At the HSE06 level, Cu4EuSrO8 [I-4m2, No. 119] shows a volume of 13.2 Å³ per atom.

At the r²SCAN level, Hf3As2 [Pnma, No. 62] shows a volume of 19.4 Å³ per atom.

At the r²SCAN level, NaLaHf2S6 [C2/m] shows a volume of 26.2 Å³ per atom.

According to r²SCAN, BeMn15Ca7BaP16 [Cm, No. 8] has a volume of 19.7 Å³ per atom.

According to r²SCAN, TaNi5 [Cmmm] has a volume of 11.5 Å³ per atom.

At the r²SCANh level, BeLa7Ca16Sb8O48 [P1, No. 1] shows a volume of 13.7 Å³ per atom.

According to r²SCAN, Y12Co35PdB24 [Cmmm] has a volume of 10.8 Å³ per atom.

According to r²SCAN, Pa3AsN4 [Cmcm, No. 63] has a volume of 16.8 Å³ per atom.

At the r²SCAN+D4 level, Pr7O8Te2 [R-3m, No. 166] shows a volume of 19.3 Å³ per atom.

At the r²SCAN level, Li8PbCd3Sn4S15 [Pm] shows a volume of 23.6 Å³ per atom.

According to r²SCAN, Lu8Si8O27 [P1, No. 1] has a volume of 12.8 Å³ per atom.

At the r²SCAN level, NiCoSi [Pmc21, No. 26] shows a volume of 10.5 Å³ per atom.

At the r²SCAN level, LiGdCu8Sb6F48 [R-3] shows a volume of 13.6 Å³ per atom.

At the r²SCAN level, KW4N6 [Pmm2] shows a volume of 12.7 Å³ per atom.

At the r²SCAN level, TiPt2Ba3O9 [P63/mmc, No. 194] shows a volume of 13.6 Å³ per atom.

At the r²SCAN level, TaBe [Cmcm] shows a volume of 13.0 Å³ per atom.

At the r²SCAN+rVV10 level, AcLi6Sb3 [R-3m, No. 166] shows a volume of 21.6 Å³ per atom.

According to r²SCAN, Zr5Au2N4 [P63/mmc, No. 194] has a volume of 14.2 Å³ per atom.

According to r²SCAN, Gd16Si7O36(AsO4) [P1] has a volume of 13.1 Å³ per atom.

According to r²SCAN+rVV10, half-Heusler LiMgSb [F-43m] has a volume of 23.9 Å³ per atom.

At the r²SCAN level, tantalum monoxide (TaO) [C2/m, No. 12] shows a volume of 11.9 Å³ per atom. Experimentally, TaO (Fm-3m) has a volume of 10.50 Å³/atom (diffraction).

At the r²SCAN+U level, brownmillerite-type Co2Ca2O5 [Pnma, No. 62] shows a volume of 11.9 Å³ per atom. Measurements on Co2Ca2O5 (Pbcm) find a volume of 12.01 Å³/atom (300 K, diffraction).

At the r²SCAN level, TiMoAl2Si2 [P4/mmm] shows a volume of 14.7 Å³ per atom.

According to r²SCAN+U+rVV10, NiSr2F6 [P21/c, No. 14] has a volume of 12.7 Å³ per atom.

At the r²SCAN level, Hf2NaN3 [P-3m1, No. 164] shows a volume of 12.6 Å³ per atom.

At the r²SCAN level, ordered Mg0.25Zn0.75O [P63mc, No. 186] shows a volume of 11.8 Å³ per atom.

At the r²SCAN level, ZnNb35O36 [Pmmm] shows a volume of 12.5 Å³ per atom.

According to r²SCAN+U, MnCaO4 [I41/amd, No. 141] has a volume of 13.5 Å³ per atom.

At the r²SCAN level, Gd2BaO4 [Pnma, No. 62] shows a volume of 16.1 Å³ per atom.

At the r²SCAN level, double perovskite MoNiBa2O6 shows a volume of 13.0 Å³ per atom. In the lab, it shows a volume of 13.03 Å³/atom (diffraction).

At the r²SCAN+rVV10 level, PbSn3S4O16F8 [P1, No. 1] shows a volume of 12.1 Å³ per atom.

According to r²SCAN, Al11Co12P [C2/m, No. 12] has a volume of 11.3 Å³ per atom.